Calculations on trigonal Ba2SH2 (P-3m1) (pressure: 6 GPa) with r²SCAN yield an atomic volume of 23 A^3/atom.
Calculations on orthorhombic B4NAs3 (Pmm2) with GFN1-xTB (tight binding) yield a frequency of the lowest Γ-point optical mode (negative values denote imaginary frequencies) of -195.4 cm⁻¹.
Calculations on SrHg2Sn2 (I4/mmm) with r²SCAN yield an atomic volume of 28 A^3/atom.
With PBEsol, we obtain for SrAl2O4 (Pnma) an atomic volume of 10 A^3/atom. Experimentally, SrAl2O4 (P21) has a volume of 13.71 Å³/atom (diffraction).
Calculations on hexagonal TiWS2Te2 (P-6m2) with LDA yield an atomic volume of 20 A^3/atom.
With r²SCAN, we obtain for MAX-phase V2CGa a DOS near E_F (about ±0.2 eV) of 0.564 states/eV per atom.
With OFR2, we obtain for orthorhombic W2Re (Cmmm) a DOS near E_F (about ±0.2 eV) of 0.723 states/eV per atom.
Calculations on hexagonal ordered NbAs0.4P0.6 (P-6m2) with N12 yield a heat of formation of -1.1 eV/atom.
With r²SCAN, we obtain for tetragonal Sc2Hf2BiSb (I4mm) a heat of formation of -0.6 eV/atom.
With r²SCAN, we obtain for tetragonal Li2CuAsS4 (I-42m) a directional harmonic mean hole mass ⟨1/m_h*⟩⁻¹ of 1.197 m₀.
Calculations on ferroelectric sodium nitrite with r²SCAN yield an atomic volume of 13 A^3/atom. In experiments on NaNO2 (Imm2), the volume is 13.00 Å³/atom (30 K, diffraction).
Calculations on YCuS2 (P-421m) with HSE06 yield an elastic stiffness c33 of 109.7 GPa, an elastic stiffness c44 of 31.91 GPa, a Poisson's ratio (Hill) of 0.346, a polycrystalline longitudinal sound velocity of 5.164 km s⁻¹, an aggregate shear-wave velocity V_S of 2.509 km s⁻¹ and a Debye temperature (elastic) of 306.1 K.
Calculations on monoclinic Zn2Ge2P3Bi (C2) with PBEsol (remark: without LO-TO splitting) yield a highest phonon wavenumber at q = 0 (without LO–TO splitting) of 356 cm⁻¹.
With vdW-DF-cx, we obtain for tetragonal ordered ThNBr0.25Cl0.75 (I4mm) a theoretical energy band gap of 2.3 eV.
Calculations on triclinic PoS2 (P-1) with HSE06+D3(BJ) yield an ω_max(Γ) of the simulation cell of 457.3 cm⁻¹.
With r²SCAN+rVV10, we obtain for hexagonal Zr2AgAuZn2 (P-6m2) (pressure: 7.5 GPa) a DOS near E_F (about ±0.2 eV) of 0.494 states/eV per atom.